At the PET-OMAD-S (machine-learned potential) level, AlN (F-43m, No. 216) (biaxially strained by -1.6% in the (110) plane) shows an atomic volume of 10.3 Å^3/atom. Measurements on unstrained AlN (P63mc) find a volume of 10.43 Å³/atom (diffraction).
At the r2SCAN level, a sheet of WTe2 shows a VBM depth below vacuum of 4.85 eV.
According to GW (G0W0@PBE), InAlN2 (P-4m2, No. 115) has a calculated VBM–CBM gap of 2.03 eV. When Al0.5In0.5N (alloy, wurtzite, P63mc) is measured, the optical gap is 2.56 eV (film, sputtered on sapphire, degenerate n-type 10^20-10^21 cm-3, Burstein-Moss shifted).
At the PBE level, ReWSe4 (P-6m2, No. 187) shows an electronic density of states near the Fermi level (within about 0.2 eV) of 0.560 states/eV per atom, a near-EF spin polarization of 10.77 % and a maximum spin magnetic moment on a single atom of 0.277 Bohr magnetons.
According to r2SCAN, Hf2Zr2NbN5 (I4/mmm, No. 139) has an atomic volume of 11.6 Å^3/atom.
At the SevenNet-0 (machine-learned potential) level, Rb2AgCrF6 (Fm-3m, No. 225) (-1% axial strain in the [110] direction) shows a strain energy of 0.181 meV atom⁻¹ and a uniaxial stress σ (positive in tension) of -0.342 GPa.
At the LDA level, GaAlN2 (P3m1) (-0.5% biaxial strain in the (0001) plane) shows a calculated Eg^dir of 3.002 eV.
At the PBEsol level, VO2 (P42/mnm) (on the lattice of NbO2) shows an average nearest-neighbor distance ⟨dNN⟩ of 1.931 Å and a mean distance between the vanadium site and the 6 closest atoms of 2.019 Å.
At the PBE level, NiRu (P4/mmm) shows an atomic volume of 12.4 Å^3/atom.
According to PET-MAD-S 1.6+D3(BJ) (machine-learned potential), LiAsWO6 (Imma) (remark: without LO-TO splitting) has an ω_max(Γ) of 959 cm-1.
According to PBE, LiCuAg6O4 (C2, No. 5) (remark: doubtful: the cell's symmetry or starting geometry may have kept it from a lower structure) has a unit-cell parameter a of 8.543 Å, a unit-cell edge length b of 9.759 Å, a cell parameter along the c axis of 5.844 Å, a mass density of 7.303 g/cm^3, an average nearest-neighbor distance ⟨dNN⟩ of 2.100 Å and a conventional unit-cell parameter β of 133.2 deg.
At the LDA level, Ag3Ga4 (I4/mmm, No. 139) (remark: doubtful: it includes the strain energy of another functional's geometry) shows an enthalpy of formation of 0.03 eV per atom.
According to MACE-MPA-0 (machine-learned potential), MgPtTiO4 (Imma, No. 74) (+1% axial strain in the [001] direction) has an atomic volume of 12.2 Å^3/atom.
At the LDA level, TiTaO4 (Cmmm, No. 65) shows a magnetic moment per atom of 0.00 μB/atom.
According to PBEsol, La2FeAlO6 (P4/mmm, No. 123) has an enthalpy of formation of -2.96 eV per atom.
At the PBE level, half-Heusler TiPtGe (F-43m, No. 216) (biaxially strained by +1.6% in the (001) plane) shows a directionally averaged hole effective mass (harmonic mean) of 0.637 m_e, a strain energy of 5.050 meV atom⁻¹ and an avg. in-plane stress (+ = tension) of 2.801 GPa.
At the HSEsol level, Ge3Si3N8 (P-6) shows a calculated VBM–CBM gap of 4.44 eV.
At the PBE level, BaSrNiO3 (Imm2, No. 44) (under 3 GPa) shows a magnetic moment per atom of 0.02 μB/atom.
According to PBEsol, PbBi2TiO6 (R3, No. 146) (biaxially strained by -1% in the (0001) plane) (remark: doubtful) has a conduction-band effective mass of 0.99 m_e.
At the LDA level, Ba3ZrHf2O9 (P4/mmm, No. 123) (-3% axial strain in the [001] direction) shows a calculated VBM–CBM gap of 3.21 eV.
At the WC level, VH (Fm-3m) (on the lattice of CoH) shows an electronic density of states near the Fermi level (within about 0.2 eV) of 0.680 states/eV per atom and an average band velocity magnitude at EF of 3.699 10⁵ m/s.
At the PBE level, AgVS2 (C2/m, No. 12) (remark: doubtful: it includes the strain energy of another functional's geometry) shows an enthalpy of formation of -0.66 eV per atom.
According to LDA, CuAlSiSe4 (I-4, No. 82) has an atomic volume of 22.0 Å^3/atom.
According to BLYP+U, CaCoO2 (P4/mmm) (+0.8% uniaxial strain along [100]) has a Fermi-level density of states of 0.294 states/eV per atom, an average band velocity magnitude at EF of 4.046 10⁵ m/s, a near-EF spin polarization of -64.39 % and a maximum spin magnetic moment on a single atom of 2.392 Bohr magnetons.